Calculated properties

At the rVV10 level, ZnGa2SiAs4 [I-42m] shows a mean atomic volume of 23.3 Å³ per atom. At the PET-OMAD-S (machine-learned potential) level, Pd₃In [Fmmm, #69] shows a mean atomic volume of 15.6 Å³ per atom. At the DFT (PBEsol) level, La₄Lu₂IrTe₂ [Amm2, #38] shows a mean atomic volume of 27.6 Å³ per atom. At the r2SCAN meta-GGA level, HfFePtAl [F4̄3m, #216] shows a mean atomic volume of 15.2 Å³ per atom. According to r²SCAN+rVV10, Ti₆NiAg₃Al₂ [I4mm, #107] has a mean atomic volume of 15.8 Å³ per atom. According to MACE-MPA-0 (machine-learned potential), Y₃Co [Pnma, #62] has a mean atomic volume of 26.0 Å³ per atom. At the DFT (PBEsol) level, InAlBAs₃ [Pm, #6] shows a mean atomic volume of 21.1 Å³ per atom. At the DFT (PBEsol) level, Pb₃GeO₈ [P2, #3] shows a mean atomic volume of 12.6 Å³ per atom. According to PET-OMat-S+D3(BJ) (machine-learned potential), ZrBrCl [P2₁/m, #11] has a mean atomic volume of 23.1 Å³ per atom. At the PET-OMat-S (machine-learned potential) level, Mo₂IrCo [P4/mmm, #123] shows a mean atomic volume of 14.0 Å³ per atom. As measured, Y2O3 (Ia-3) has a volume of 14.90 Å³/atom (295 K, diffraction). At the DFT (PBEsol) level, Gd2S3-type Y₂O₃ shows a mean atomic volume of 12.5 Å³ per atom. According to HSE06 hybrid DFT, Na₂HgF₄ [C2/m, #12] has a mean atomic volume of 15.2 Å³ per atom. According to rigid-ion Morse (force field), NiSnO₃ [R3̄, #148] has a mean atomic volume of 11.3 Å³ per atom. At the r2SCAN meta-GGA level, HfNi₂As₂ [P3̄m1, #164] shows a mean atomic volume of 15.8 Å³ per atom. At the r2SCAN meta-GGA level, ScHf2Zn3 [P4/mmm] shows a mean atomic volume of 17.9 Å³ per atom. At the DFT (PBEsol) level, V₅Ru₆Zn [Cmmm, #65] shows a mean atomic volume of 13.1 Å³ per atom. According to DFT (PBEsol), Ta3Mo3C4N2 [P2] has a mean atomic volume of 10.5 Å³ per atom. According to r2SCAN meta-GGA, Sr₄NiS₆ [R3̄c, #167] has a mean atomic volume of 23.8 Å³ per atom. At the r2SCAN meta-GGA level, MgHg₂SSe₂ [Cm, #8] shows a mean atomic volume of 27.2 Å³ per atom. According to DFT (PBEsol), ordered Ba₁.₅Sr₀.₅MgSi₂O₇ [Cm, #8] has a mean atomic volume of 14.7 Å³ per atom. At the r²SCAN+D4 level, ordered In₀.₂₅Ga₀.₇₅P₀.₂₅As₀.₇₅ [R3m, #160] shows a mean atomic volume of 23.2 Å³ per atom. According to HSE06 hybrid DFT, ScAg₃P₂O₈ [C2/m, #12] has a mean atomic volume of 12.7 Å³ per atom. Experiment gives LiO (P63/mmc) a volume of 8.47 Å³/atom (diffraction). According to r²SCAN+rVV10, LiO [Pnma, #62] has a mean atomic volume of 8.0 Å³ per atom. According to HSE06 hybrid DFT, ordered Sr₁.₅Ca₀.₅SnO₄ [Amm2, #38] has a mean atomic volume of 14.6 Å³ per atom. In experiments on Sr2RuO4 (I4/mmm), the volume is 13.55 Å³/atom (100 K, diffraction). At the SevenNet-l3i5 (machine-learned potential) level, K2NiF4-type Sr₂RuO₄ shows a mean atomic volume of 14.1 Å³ per atom. According to LDA+U, K2NaCuF6 [Fm-3m] (remark: not the ground state) has a mean atomic volume of 12.8 Å³ per atom. According to r²SCAN+rVV10, WCo₅Pt₆ [Cmmm, #65] has a mean atomic volume of 13.6 Å³ per atom. At the DFT (PBEsol) level, Ca₂Cd₂P₃ [C2/m, #12] shows a mean atomic volume of 21.6 Å³ per atom. According to r2SCAN meta-GGA, CaPt₂AlSi [P4/nmm, #129] has a mean atomic volume of 17.9 Å³ per atom. According to DFT (PBEsol), Ba₄Pd₈As₄Bi₃Sb [Amm2, #38] (remark: doubtful: it relaxed to a cell whose proportions differ from the given one's by over 8%) has a mean atomic volume of 22.9 Å³ per atom. According to r2SCAN meta-GGA, ordered Mo₀.₅W₀.₅Pt₂ [P6/mmm, #191] has a mean atomic volume of 15.4 Å³ per atom. According to GFN1-xTB (tight binding), ordered In₀.₂₅Ga₀.₇₅P₀.₇₅Sb₀.₂₅ [Cm, #8] has a mean atomic volume of 24.4 Å³ per atom.